Simulation summary

crystal, symmetry, case, theory, remark, result, measured
K2NaTa3O9, P-3m1, -, HSE06 hybrid DFT, -, theoretical direct band gap 3.797 eV, -
TaNbCo2Si4, P-4m2, -, RPA@r²SCAN, -, heat of formation -0.19 eV/atom, -
AuSi, "P6_3/mmc, hexagonal", -, WC+SOC, -, density of states within about 0.2 eV of the Fermi energy 0.396 states/eV per atom; average vF 8.294 10⁵ m/s, -
ordered Sr0.5Ca0.5SnO3, "P4/mmm, tetragonal", constrained to the BaCaSn2O6 lattice, DFT (PBEsol), -, theoretical direct band gap 1.283 eV, -
KLaO6SnZr, "I-4, tetragonal", +2% (110) biaxial strain, CHGNet 0.3.0 (machine-learned potential), -, E_strain 9.209 meV atom⁻¹; average in-plane stress (tensile positive) 5.072 GPa, -
Pb4Se3Te, P4mm, -, HLE17, -, electron effective mass m* 0.21 m₀, -
Na2Cu2CaBi2, R-3m, -, r2SCAN meta-GGA, -, density of states within about 0.2 eV of the Fermi energy 0.081 states/eV per atom; modulus of rigidity (Hill average) 24.60 GPa; E_Hill 60.25 GPa; elastic constant C11 95.84 GPa; elastic constant C12 32.46 GPa; elastic constant C13 14.63 GPa, -
ZrSn2O6, P-31m, -, WC, -, theoretical electronic band gap 3.16 eV, -
AuCrZr2, "P4/mmm, tetragonal", -, MACE-MPA-0 (machine-learned potential), -, frequency of the lowest Γ-point optical mode (negative values denote imaginary frequencies) 79.20 cm⁻¹, -
I6K2PbSr, "Fm-3m, cubic", -, r2SCAN meta-GGA, -, electron effective mass m* 0.36 m₀, -
AsCuPSr2, "Cmc2_1, orthorhombic", -, DFT (PBEsol), -, theoretical electronic band gap 0.00 eV, -
Ag2Te3, "Fdd2, orthorhombic", sheared by +1.8% between the [001] and [100] axes, r2SCAN meta-GGA, -, E_strain 0.574 meV atom⁻¹; σ_shear 0.326 GPa, -
MnPd3Ag4, Immm, spins ferromagnetic, r2SCAN meta-GGA, -, net spin moment 0.59 μB/atom, -
Ni2CuAl4, I4/mmm, -, PET-OMat-S (machine-learned potential), -, bulk elastic modulus 106 GPa, -
PdSn4, Ccce, -, DFT-LDA, doubtful: it includes the strain energy of another functional's geometry, heat of formation -0.26 eV/atom, formation enthalpy = -135 kJ/mol
tantala, "I4/mmm, tetragonal", -, DFT (PBEsol), -, volume 18.9 Å^3/atom, Ta2O5 (Pmmm): volume = 12.73 Å³/atom (diffraction)
BaYCu2Ga2, P-3m1, -, DFT (PBEsol), -, density of states within about 0.2 eV of the Fermi energy 0.709 states/eV per atom, -
Ga4NP3, "Pm-3m, cubic", -, LAK, -, heat of formation 0.27 eV/atom, -
CaBiTe2Br, C2/m, -, r2SCAN meta-GGA, -, volume 36.9 Å^3/atom, -
Hg4Zn4SeSTe6, P1, +3.6% biaxial strain in the (001) plane, HSE06 hybrid DFT, -, theoretical electronic band gap 0.42 eV, -
C5H5N3O, "P-1, triclinic", pressurized to 8 GPa, HSE06+D3(BJ), -, theoretical direct band gap 3.394 eV, -
B3Mn5, "I4/mcm, tetragonal", -, DFT (PBEsol), -, net spin moment 0.80 μB/atom, -
vanadium monoboride, "I4_1/amd, tetragonal", pressurized to 10 GPa, PET-OMat-S (machine-learned potential), -, volume 8.8 Å^3/atom, VB (Cmcm) at ambient pressure: volume = 9.43 Å³/atom (diffraction)
C6H6N2OSe2, "P2_1, monoclinic", -, rVV10, -, volume 11.6 Å^3/atom, -